First-principles data

crystal, space group, case, theory, remark, result, lab value
Sc3RhCu2, -, "(10-10) slab, slab thickness ca. 8 Å, Miller indices {211} referred to the underlying cubic lattice", HSE06, -, density of states within about 0.2 eV of the Fermi level 0.640 states/eV per atom, -
HfMn5O6, P-6, -, GGA-PBEsol, not the ground state, density of states within about 0.4 eV of the Fermi level 0.708 states/eV per atom; spin polarisation near the Fermi level 28.73 %; largest spin moment on one atom 4.008 μB; energy of mixing from HfO and MnO in the P-62m structure -97.39 meV/atom, -
Ba2Al3, P-1, -, GGA-PBEsol, -, density of states within about 0.4 eV of the Fermi level 0.631 states/eV per atom, -
Nb3Ru4Al (110) surface, P4/mmm, thickness t = 4.3 Å, r2SCAN+SOC, doubtful: it includes the strain energy of another functional's geometry, surface energy 2.22 J/m², -
Li2PtAl, F-43m, "(110) surface, 10.6 Å film", r²SCAN, -, mean distance to the nearest neighbour 2.530 Å; distance between the film's outermost nuclei 9.000 Å; shortest distance between two atoms 2.448 Å, -
KGeF3, P21/m, "neutral K self-interstitial, calculated in a cell of 30 atoms", r2SCANh, -, calculated widest gap near the Fermi level 3.230 eV; net spin moment of the cell 1 μB; largest spin moment on one atom 0.079 μB, -
YAgS2 (100) surface, C2, thickness t = 10.0 Å, r²SCAN, -, mean distance to the nearest neighbour 2.529 Å; distance between the film's outermost nuclei 9.496 Å; shortest distance between two atoms 2.418 Å, -
Hf4ZrS8Te2, C2/m, -, PET-MAD-S 1.6 (machine-learned potential), doubtful: it includes the strain energy of another functional's geometry, formation energy -1.66 eV per atom, -
Li6PO5Cl, F-43m, "neutral Li monovacancy, calculated in a cell of 52 atoms", BEEF-vdW, -, net spin moment of the cell 1 μB; largest spin moment on one atom 0.627 μB, -
K2PtI6, P4/mnc, -, GGA-PBEsol, -, lattice constant a 7.381 Å; lattice constant c 11.87 Å, "a = 7.717, c = 11.454 Å (diffraction)"
CrFe3Sb4 (10-10) surface, P-3m1, thickness t = 6.8 Å, MACE-MPA-0 (machine-learned potential), -, surface energy 0.90 J/m², -
La3Pd2Sn4, C2/m, -, vdW-DF2, -, density of states within about 0.4 eV of the Fermi level 0.608 states/eV per atom, -
BaPdSi3 (100) surface, I4mm, thickness t = 8.7 Å, LDA, -, work function 3.76 eV, -
Ti6Ir7Al16, Fm-3m, -, r²SCAN, -, formation energy -0.84 eV per atom, -
TiCu2 (10-10) surface, P6/mmm, thickness t = 10.9 Å, mTASK, -, calculated band gap 0.00 eV, -
K2TaNbO6, Imm2, -, r²SCAN, -, volume 12.9 Å³ per atom, -